PBE0@PBE gives a neutral vacant Se site in Cd₂SeTe (space group R3m) (28-atom supercell) a computed widest band gap in the vicinity of the Fermi level of 2.188 eV and a computed HOMO-LUMO gap of 2.188 eV.

DFT-PBE gives Ge substituting for Al (site 1 of 2) in Al₂GaInSb₄ (space group Pm) (1/8 substitution) (remark: doubtful) a substitutional energy of 0.88 eV.

MACE-MPA-0 (machine-learned potential) predicts that Ga₃In₂As₅ (space group Imm2) (remark: without LO-TO splitting) has a highest optical phonon frequency at Γ of 239 1/cm. In experiments on In0.4Ga0.6As (alloy, F-43m), the highest zone-centre phonon is 260 cm⁻¹ (far-infrared reflectivity).

DFT-PBEsol predicts that a SnSi₃(001) slab (space group Pmma) (H-terminated 11.4 Å slab) has a work function Φ of 3.91 eV.

DFT-PBEsol predicts that the (110) surface of zinc-blende InP (space group F-43m) (10.4 Å film) has an avg. NN distance r_NN of 2.528 Å, an extent of the slab's atomic coordinates along the surface normal of 8.765 Å and a shortest interatomic distance of 2.508 Å.

DFT-r2SCAN predicts that a W₃V(010) slab (space group Cmmm) (film 8.9 angstroms in thickness) has a work function Φ of 4.84 eV.

PBE+D3(BJ) gives a zinc-blende cadmium selenide(110) slab (space group F4̄3m) (film 10.7 angstroms in thickness) an IP of 5.61 eV. When CdSe (wurtzite, P63mc) is measured, the ionisation energy is 6.62 eV ((110) face, photothreshold).

DFT-PBE predicts that Co substituting for Pd in Cd₃Pd (space group Pm3̄m) (1/8 substitution) has a DOS within ~0.4 eV of E_F of 0.399 states/eV per atom.